First-principles data

Q: What does hybrid DFT (HSE06) give for BaCa2O3 in Immm?
A: The volume is 16.3 Å^3/atom.

Task: estimate the PET-OMAD-S (machine-learned potential) result for wulfenite (PbMoO4) in I41/a (at 9 GPa).
Answer: isotropic average of the lattice thermal conductivity tensor at 300 K 2.164 W m-1 K-1, 300 K lattice thermal conductivity (LTC) transverse to the c axis 2.269 W m-1 K-1, phonon thermal conductivity along the c-axis at 300 K 1.954 W m-1 K-1 and orientation-averaged phonon thermal conductivity at 300 K for isotopically pure material 2.170 W m-1 K-1
When PbMoO4 (I41/a) at ambient pressure is measured, the thermal conductivity is 1.5 W/(m K) (295 K, quoted from Pinnow et al.), the thermal conductivity is 1.5 W/(m K) (same along a and c) and the thermal conductivity is 1.5 W/(m K) (along c).